{"compound": "molybdenum", "system": "substitutional Fe impurity (FeMo), 1 of 32 replaced", "method": "PBEsol", "substitution energy E_sub [eV]": 0.60}
{"compound": "Mo1 O9 W2", "space_group": "Cmmm, orthorhombic", "method": "PET-OMAD-S (machine-learned potential)", "Debye temperature from elastic constants [K]": 587.8}
{"compound": "Cd1 Hg4 Se6 Zn1", "space_group": "Cm, monoclinic", "system": "P-for-Se substitution (PSe) (site 4 of 4), 16.7% P-doped", "method": "r²SCAN", "calculated highest occupied to lowest unoccupied eigenvalue gap [eV]": 0.000}
{"compound": "Mg1 O4 Sn1 Zn1", "space_group": "Imma, orthorhombic", "method": "r2SCAN+D3(BJ)-ATM", "polycrystalline transverse sound velocity [km/s]": 3.310, "Debye temperature from elastic constants [K]": 492.5}
{"compound": "B20-type manganese monogermanide", "method": "RPBE", "net magnetization [μ_B/atom]": 0.66, "observed": "saturation moment per atom = 1 μB (cubic B20 (FeSi type), ceramic, high-field magnetisation)"}
{"compound": "Al3GaH12", "space_group": "R-3m", "method": "PBEsol", "calculated E_gap [eV]": 1.89}
{"compound": "S1 Se2 Te1 Zn4", "space_group": "Pm, monoclinic", "method": "LDA", "ΔEf [eV/atom]": -0.62}
{"compound": "hcp Zn", "space_group": "P63/mmc", "method": "optB88-vdW", "DOS near EF (about ±0.4 eV) [states/eV per atom]": 0.197}
{"compound": "Cd1 Hg1 S5 Zn3", "space_group": "R3m, rhombohedral", "system": "(112̄0)-oriented surface, 3.9 Å thick layer", "method": "PBE", "calculated minimum vertical band gap [eV]": 2.329}
{"compound": "Nb1 O4 V1", "space_group": "P4̄2₁m, tetragonal", "system": "(100)-oriented surface, 9.4 Å thick layer", "method": "PBE", "electron work function [eV]": 5.33}
{"compound": "Al1 Ga1 In1 P3", "space_group": "P3m1, trigonal", "system": "(112̄0)-oriented surface, 7.9 Å thick layer", "method": "HSE06@PBE", "calculated E_gap [eV]": 2.02}
{"compound": "ordered Cd₀.₂Zn₀.₈Te", "space_group": "R3m, rhombohedral", "system": "(112̄0)-oriented surface, 4.3 Å thick layer", "method": "LDA", "E_vac − E_VBM [eV]": 5.53}